Simulation summary

vdW-DF-cx predicts that SrMgAg2Si2 in P-3m1 has a calculated band-gap energy of 0.00 eV.

r²SCAN+SOC gives L12 Pd3Sn (ε_biax = +2.4% in the (001) plane) a calculated band-gap energy of 0.00 eV.

r2SCAN gives LaSi6Y2 in P6/mmm, no. 191 (same cell size and shape as Ca2LaSi6) a calculated band-gap energy of 0.00 eV.

HSE06 predicts that cinnabar CdTe in P3121 (+2.4% biaxial strain in the (10-10) plane) has a calculated band-gap energy of 0.88 eV. Experimentally, unstrained CdTe (phase not stated) has a band gap of 1.44 eV (298 K, one of two phases listed, phase not identified).

r2SCAN predicts that CsLuO2 in P6_3/mmc, no. 194 (same cell size and shape as RbLuO2) has a calculated band-gap energy of 3.00 eV.

PBEsol predicts that AgCuGa2O4 in P-6m2 (-2.4% biaxial strain in the (0001) plane) has a calculated band-gap energy of 0.44 eV.

HISS predicts that AsNbO6Sn in P312, no. 149 has a calculated band-gap energy of 2.87 eV.

TPSS predicts that Nb6IrPt in Pm-3 has a calculated band-gap energy of 0.00 eV.

HSE06 predicts that SrAg6F8 in R-3 has a calculated band-gap energy of 2.30 eV.

r2SCAN predicts that Ag2ZnPbS4 in I-42m (at 3 GPa) has a calculated band-gap energy of 0.00 eV.

mBJ predicts that LaO8V2Y in I-4, no. 82 (ε_biax = -3% in the (100) plane) has a calculated band-gap energy of 3.46 eV.

r²SCAN+D3(BJ) predicts that Cl2FY in P6_3/mmc, no. 194 (same cell size and shape as YFBr2) has a calculated band-gap energy of 5.16 eV.

HSE06 gives AlGa3In4P8 in P-4m2, no. 115 a calculated band-gap energy of 1.95 eV.

optB88-vdW predicts that Mo2Nb2RhTa in I4mm, no. 107 has a calculated band-gap energy of 0.00 eV.

HSE06 gives In2Se (indium(I) selenide) in P-3m1, no. 164 (ε_biax = -1.5% in the (11-20) plane) a calculated band-gap energy of 0.00 eV.

TASK gives AlGa3InN5 in R3m, no. 160 a calculated band-gap energy of 1.70 eV.

HSE06 predicts that CdSe2Zn in P-4m2, no. 115 (ε_biax = +2% in the (001) plane) has a calculated band-gap energy of 1.82 eV. As measured, unstrained CdSe2Zn (alloy, F-43m) has a band gap of 2.1 eV (experimental value quoted from Adachi's 2009 compilation).

HISS gives CdMgS4Zn2 in Cm, no. 8 (biaxially strained by +2.4% in the (001) plane, cell otherwise fixed) a calculated band-gap energy of 3.41 eV.

PBE0+SOC predicts that Ca2S4Th in Cmmm, no. 65 (-4.5% [001] uniaxial strain, lateral dimensions fixed) has a calculated band-gap energy of 3.78 eV.

LDA gives AlCaGaSr in F-43m, no. 216 a calculated band-gap energy of 0.00 eV.

DD-PBE0 gives Al2As4Sr3 in C2/c, no. 15 (ε_biax = +0.75% in the (100) plane) a calculated band-gap energy of 1.83 eV.

r²SCAN+SOC predicts that IrRu5 in P-62m, no. 189 has a calculated band-gap energy of 0.00 eV.

SG4 predicts that BeLi2SiTe4 in I-4, no. 82 (2 GPa) has a calculated band-gap energy of 1.34 eV.

HSE06 gives CaHfIr2Nb in I-4m2, no. 119 a calculated band-gap energy of 0.00 eV.